Calculated properties

PET-MAD-S 1.6 (machine-learned potential) run on ScZr2Zn5 in I4/mmm finished: volume per atom = 17.2 Å3/atom
DFT (PBEsol) run on Sr2Pb in Pnma finished: volume per atom = 37.6 Å3/atom [experiment: volume 38.47 Å³/atom (diffraction)]
r2SCAN+rVV10 run on Sn2NiF6 in P-3 finished: volume per atom = 13.8 Å3/atom
DFT (PBEsol) run on RbNaZnS2 in C2/c finished: volume per atom = 25.0 Å3/atom
PET-OMAD-S (machine-learned potential) run on TaW5Mo4 in P4/mmm finished: volume per atom = 15.7 Å3/atom
PBEsol+D3(BJ) run on Lu3Te2SeH3 in R32 finished: volume per atom = 16.0 Å3/atom
r2SCAN+rVV10 run on PbBi2Po4 in R-3m finished: volume per atom = 36.6 Å3/atom
PET-OMat-S (machine-learned potential) run on ordered SrMg0.5Zn0.5 in P4/mmm finished: volume per atom = 33.1 Å3/atom
DFT (PBEsol) run on ordered CuAl0.5Ga0.5S2 in C2 (remark: doubtful: it relaxed to a cell whose proportions differ from the given one's by over 8%) finished: volume per atom = 18.4 Å3/atom
r2SCAN meta-GGA run on Nb3W4Mo in P4mm finished: volume per atom = 16.6 Å3/atom
DFT (PBEsol) run on TmMn2Ge2 in I4/mmm finished: volume per atom = 16.1 Å3/atom
DFT (PBEsol) run on SrCO3 in R32 finished: volume per atom = 14.4 Å3/atom [experiment: SrCO3 (Pnma): volume 12.84 Å³/atom (diffraction)]
rev-vdW-DF2 run on As2Se3 in Pnma finished: volume per atom = 24.3 Å3/atom [experiment: As2Se3 (P21/c): volume 25.93 Å³/atom (diffraction)]
PET-OMat-S (machine-learned potential) run on NiMoB in P4/nbm finished: volume per atom = 10.6 Å3/atom
r2SCAN meta-GGA run on NaAcPb2Se3S in Imm2 finished: volume per atom = 29.0 Å3/atom
PET-OMat-S (machine-learned potential) run on ZrMnZnCu3 in R3m finished: volume per atom = 14.2 Å3/atom
BEEF-vdW run on NbV3Mo2Al2 in C2 finished: volume per atom = 15.0 Å3/atom
r2SCAN meta-GGA run on ScCuSSe in C2/m finished: volume per atom = 19.6 Å3/atom
DFT (PBEsol) run on Sc2Hf3N4 in P-3m1 finished: volume per atom = 12.5 Å3/atom
SevenNet-l3i5 (machine-learned potential) run on YbCu2Si2 in I4/mmm finished: volume per atom = 16.0 Å3/atom
DFT-LDA run on WAl3 in Fmmm finished: volume per atom = 14.6 Å3/atom
DFT (PBEsol) run on CaIrAl3Ga3 in P4mm finished: volume per atom = 18.8 Å3/atom
PET-MAD-S 1.6 (machine-learned potential) run on HfTaNb2C4 in R3m finished: volume per atom = 11.5 Å3/atom
HSE06 hybrid DFT run on Sr3Lu4O9 in R3 finished: volume per atom = 15.5 Å3/atom